Simulation summary

## Pd2ScY in Fm-3m
r2SCAN results
remark: doubtful: two programs disagree under PBEsol
e-ph coupling constant: 0.401

## Au2MoNb2 in I4/mmm
r2SCAN results
N(E) within ~0.2 eV of E_F: 0.524 states/eV per atom
directionally averaged bare plasma frequency: 3.772 eV
Drude ħω_p (ab-plane component): 3.519 eV
bare c-axis plasma frequency ω_p,c: 4.235 eV
ρ_0λ averaged over transport directions: 15.67 10⁻¹⁶ Ω m²
in-plane ρλ product: 17.36 10⁻¹⁶ Ω m²

## NiTiSi2 in P4/nmm
r2SCAN-L results
N(E) within ~0.2 eV of E_F: 0.748 states/eV per atom

## AlCuNiTi in F-43m
AM05+SOC results
N(E) within ~0.2 eV of E_F: 0.511 states/eV per atom

## beta-Sn in I41/amd, -3% uniaxial strain along [110]
r2SCAN results
volume: 27 Å^3/atom
experimental value: unstrained Sn (I41/amd): volume 27.06 Å³/atom (298 K, diffraction)

## In4Al2P3Sb3 in P3m1
LDA results
remark: doubtful: it includes the strain energy of another functional's geometry
heat of formation: -0.2 eV per atom

## RbScO2 in P63/mmc
optB88-vdW results
heat of formation: -2.8 eV per atom

## Fe3MnCo4 in Im-3m
PBEsol results
bulk elastic modulus: 216 GPa

## In2ZnCu2Se3S2 in Cm
PBEsol results
bulk elastic modulus: 68 GPa

## Hg3Mg2OTe4 in R3m
MACE-MPA-0 (machine-learned potential) results
heat of formation: -0.4 eV per atom

## Bi2SeO6 in Ccce
LDA results
remark: doubtful
harmonic average of the effective mass of holes over crystal directions: 1.580 m_0

## Y2SiSe in P4/mmm, same cell size and shape as Sc2SiSe
r2SCAN results
in-plane ρλ product: 30.71 10⁻¹⁶ Ω m²
bulk resistivity × MFP, c direction: 27.55 10⁻¹⁶ Ω m²

## Ti2Ru in P-3m1
r2SCAN+rVV10 results
N(E) within ~0.2 eV of E_F: 0.617 states/eV per atom
spin polarisation of the electronic states near the Fermi level: 6.12 %
maximum spin magnetic moment on a single atom: 1.264 μ_B

## Ta2Pb in I4/mmm, -3.6% biaxial strain in the (110) plane
HSE06 results
lowest optical phonon frequency at Γ (imaginary shown as negative): 118.0 cm^-1

## PtS2Cl2 in C2/m, uniaxially strained by +0.8% along [010]
HSE06+D3 results
calculated smallest direct gap: 1.355 eV
total energy per atom referenced to zero strain: 0.426 meV atom⁻¹
longitudinal stress in uniaxial tension (+) or compression (−): 0.887 GPa

## ordered Mg0.5Cd0.5Se0.5S0.5 in Pmm2
r2SCAN results
heat of formation: -1.1 eV per atom